Calculated properties

AgCrSSe (space group R3m), on the lattice of NaCrSSe
functional: DFT (PBE)
total magnetic moment per atom: 0.75 Bohr magnetons per atom

In4 O9 V2 (space group Pbam)
functional: r2SCAN meta-GGA
total magnetic moment per atom: 0.00 Bohr magnetons per atom

Cr2Se3 (space group R-3), +2.25% uniaxial strain along [0001], other dimensions held
functional: DFT-LDA
total magnetic moment per atom: 0.00 Bohr magnetons per atom

EuAgBi (space group P63/mmc), +3% biaxial strain in the (0001) plane
functional: DFT (PBE)
total magnetic moment per atom: 2.35 Bohr magnetons per atom

Fe1 Mo1 (space group Cmme), +1% [100] uniaxial strain
functional: DFT (PBE)
total magnetic moment per atom: 1.05 Bohr magnetons per atom

Co1 Ir3 Ni2 Si3 (space group I-4m2)
functional: r2SCAN meta-GGA
total magnetic moment per atom: 0.32 Bohr magnetons per atom

zircon-type LuVO4 (space group I41/amd)
functional: r2SCAN meta-GGA
total magnetic moment per atom: 0.00 Bohr magnetons per atom

rhombohedral BiFeO3 (space group R3c), 2 GPa
functional: SCAN
total magnetic moment per atom: 0.00 Bohr magnetons per atom
experimental value: BiFeO3 (perovskite): saturation moment per atom 0.01 μB (in a saturating field, 5 K, weak ferromagnetism of canted antiferromagnet, epitaxial film, SQUID magnetometry)

SbVSe4 (space group P-6m2), -0.5% uniaxial strain along [11-20]
functional: DFT-LDA
total magnetic moment per atom: 0.14 Bohr magnetons per atom

Y2Fe2O3S3 (space group P-4m2)
functional: DFT (PBEsol)
total magnetic moment per atom: 0.40 Bohr magnetons per atom

Cl3 Rb1 V1 (space group P6_3/mmc)
functional: DFT (PBE)
total magnetic moment per atom: 0.60 Bohr magnetons per atom

Heusler MnFe2Al (space group Fm-3m)
functional: DFT (PBEsol)
remark: not the ground state
total magnetic moment per atom: 0.51 Bohr magnetons per atom
experimental value: saturation moment per atom 0.3425 μB (2 K, spontaneous magnetization)

HfNiSi2 (space group P4/mmm), on the lattice of TiNiSi2
functional: DFT (PBEsol)
total magnetic moment per atom: 0.00 Bohr magnetons per atom

Fe13Si3 (space group Pm-3m)
functional: DFT (PBE)
total magnetic moment per atom: 1.42 Bohr magnetons per atom

C1 Hg1 Ru3 (space group Pm-3m), -3% strain along [110], no Poisson relaxation
functional: DFT (PBEsol)
remark: doubtful
total magnetic moment per atom: 0.00 Bohr magnetons per atom

Mn2FeNi3 (space group Pmmm)
functional: DFT (PBEsol)
remark: doubtful
total magnetic moment per atom: 1.06 Bohr magnetons per atom

VZn2Ge (space group P4/mmm), on the lattice of HfZn2Ge
functional: r2SCAN meta-GGA
total magnetic moment per atom: 0.54 Bohr magnetons per atom

CrTaSe4, sheet
functional: DFT (PBEsol)
total magnetic moment per atom: 0.41 Bohr magnetons per atom

Cs1 F10 Rb1 V2 (space group Pmc2_1)
functional: PBE+U
total magnetic moment per atom: 0.00 Bohr magnetons per atom

CrPS4 (space group C2/m), -2.25% biaxial strain in the (001) plane, other dimensions held
functional: rev-vdW-DF2
total magnetic moment per atom: 0.50 Bohr magnetons per atom

CoBC12P (space group Ima2)
functional: DFT (PBE)
total magnetic moment per atom: 0.00 Bohr magnetons per atom

Fe1 Ni1 (space group R-3m)
functional: DFT (PBEsol)
total magnetic moment per atom: 1.57 Bohr magnetons per atom
experimental value: Fe0.5Ni0.5 (alloy, Fm-3m): saturation moment per atom 1.56 μB (single crystal, 300 K, disordered, volume magnetization)

Mn6GaSn (space group P-6m2), -1.6% uniaxial strain along [0001]
functional: DFT (PBEsol)
total magnetic moment per atom: 0.98 Bohr magnetons per atom

Co1 Rh1 (space group R-3m)
functional: r2SCAN meta-GGA
total magnetic moment per atom: 1.38 Bohr magnetons per atom

γ′-Ni3Al, 16 GPa
functional: DFT-LDA
remark: doubtful: the smearing may have much effect on the result
total magnetic moment per atom: 0.00 Bohr magnetons per atom
experimental value: Ni3Al (L12, Pm-3m) at ambient pressure: saturation moment per atom 0.0575 μB

As4 Co6 Sc1 (space group P-6m2)
functional: DFT (PBE)
total magnetic moment per atom: 0.13 Bohr magnetons per atom

Nb3 S8 V1 (space group Pmm2)
functional: DFT-LDA
total magnetic moment per atom: 0.05 Bohr magnetons per atom

Pt3 Se8 V1 (space group P-3m1)
functional: LAK
total magnetic moment per atom: 0.15 Bohr magnetons per atom

Gd1 In7 Ni2 (space group I4/mmm)
functional: PBE+U
total magnetic moment per atom: 0.00 Bohr magnetons per atom

Co1 O3 Zn1 (space group R-3), +1% [0001] uniaxial strain
functional: PW91
total magnetic moment per atom: 0.20 Bohr magnetons per atom

Fe9 O17 Sr4 (space group C2)
functional: PBE+U
total magnetic moment per atom: 0.20 Bohr magnetons per atom

Cr1 N1 (space group P-6m2), keeping the MoN lattice
functional: DFT (PBEsol)
total magnetic moment per atom: 0.12 Bohr magnetons per atom